First-principles data

According to r2SCAN, NbP (niobium phosphide) (P-6m2, hexagonal) (under biaxial strain of -0.75% in the (10-10) plane) (remark: without LO-TO splitting) has a maximum zone-center phonon frequency (no LO-TO splitting) of 373 1/cm. In experiments on unstrained NbP (I41md), the highest zone-centre phonon is 391 cm⁻¹ (single crystal, Raman at room temperature).

According to PBE, TiSi (titanium monosilicide) (Cmmm, orthorhombic) (uniaxial [010] strain of +1%) has a cell parameter a of 3.629 Å, a b-axis length of 4.256 Å, a c of 3.803 Å, a crystallographic density Dx of 4.295 g/cm3, a mean distance to the closest neighbouring atom of 2.628 Å and a shortest bond length from Si to its first coordination sphere of 2.628 Å. Experiment gives unstrained TiSi (orthorhombic, Pnma) a density of 4.32 g/cm³ (theoretical density).

According to PBE, chalcopyrite lithium gallium telluride has a calculated Eg of 1.62 eV. In experiments on it, the band gap is 2.31 eV (chalcopyrite).

According to Stillinger-Weber (force field), hexagonal gallium nitride (uniaxial [0001] strain of +2%) has a strain energy Es of 4.397 meV/atom and a uniaxial normal stress (compression negative) of 6.185 GPa.

According to vdW-DF2, Pt3IrSi4 (Cm) (-1.5% uniaxial strain along [001], other dimensions held) has a DOS near EF (about ±0.4 eV) of 0.225 states/eV per atom.

At the PET-OMat-S (machine-learned potential) level, InScN2 (Cmmm, orthorhombic) shows a heat of formation of -0.81 eV atom⁻¹.

At the PET-OMAD-S (machine-learned potential) level, TaScC2 (R-3m, rhombohedral) (under biaxial strain of -0.8% in the (0001) plane) shows an average volume per atom of 11.3 Å3/atom.

According to PBE, Pb2ZrTiO6 (PZT 50/50) (P4mm, tetragonal) has a direction-averaged hole mass mh (harmonic mean) of 0.579 m_0.